Task: estimate the DFT-PBE result for orthorhombic B5N2Sb3 (Imm2).
Answer: electronic density of states near the Fermi level (within about 0.2 eV) 0.108 states/eV per atom

Experiment gives HfO2 (phase not stated) at ambient pressure a band gap of 5.68 eV (approximate value).
Task: estimate the DFT-PBEsol result for rutile HfO2 (at 12 GPa).
Answer: calculated band gap 3.81 eV

Task: estimate the DFT-HSE06 result for an ultrathin sheet of WS2.
Answer: calculated band gap 2.30 eV

Task: estimate the DFT-HSE06 result for orthorhombic MoCr2Si6 (C222).
Answer: calculated band gap 0.98 eV

Q: What does GW (G₀W₀@LDA) give for trigonal MoSeTe (P-3m1) (-1.2% biaxial strain in the (0001) plane) (remark: doubtful)?
A: The calculated band gap is 0.69 eV.

Experiment gives SiO2 (P3121) a formation enthalpy of -910.94 kJ/mol (alpha, 298 K).
Task: estimate the MACE-MPA-0 (machine-learned potential) result for alpha-quartz SiO2 (P3_121).
Answer: E_f -2.97 eV per atom

Q: What does MACE-MPA-0 (machine-learned potential) give for orthorhombic Pt5Ni3 (Cmm2) (+2% biaxial strain in the (100) plane)?
A: The average volume per atom is 14.5 Å3/atom.

Q: What does SCAN give for orthorhombic Al2SiO5 (Cmcm) (remark: doubtful: it includes the strain energy of another functional's geometry)?
A: The E − E(P-1) is 107.6 meV per atom.

Task: estimate the DFT-PBE result for orthorhombic Cr2Mn3Fe (Amm2).
Answer: average volume per atom 11.2 Å3/atom

Q: What does HSE06@PBE give for In2GaAlO6 (P-6m2)?
A: The calculated Eg^dir is 3.499 eV.

Task: estimate the DFT-PBE result for monoclinic SnGeSi2O8 (C2).
Answer: calculated Eg^dir 3.339 eV

Task: estimate the DFT-PBE result for trigonal ordered Ta0.5Nb0.5P (P3m1).
Answer: average volume per atom 19.6 Å3/atom

Q: What does DFT-PBEsol give for Hf2ZrTiN4 (P2/m) (-1.5% biaxial strain in the (001) plane)?
A: The calculated band gap is 0.00 eV.

Task: estimate the DFT-PBEsol result for trigonal In2AgF3 (P-3m1).
Answer: CBM effective mass 0.30 mₑ

Task: estimate the PET-OMAD-S (machine-learned potential) result for cubic Mo6GaSb (Pm-3) (remark: without LO-TO splitting).
Answer: top zone-centre optical mode 258 cm-1

In experiments on CsLaNb2O7 (P4/mmm), a = 3.908, c = 11.16 Å (296 K, diffraction).
Q: What does DFT-PBE give for tetragonal CsLaNb2O7 (P4/mmm)?
A: The lattice parameter a is 3.926 Å, the c is 11.49 Å, the crystallographic density Dx is 5.339 g/cm^3, the mean NN distance is 2.126 Å, the shortest O nearest-neighbour distance is 1.786 Å and the maximum distance from O to its first-shell neighbors is 2.270 Å.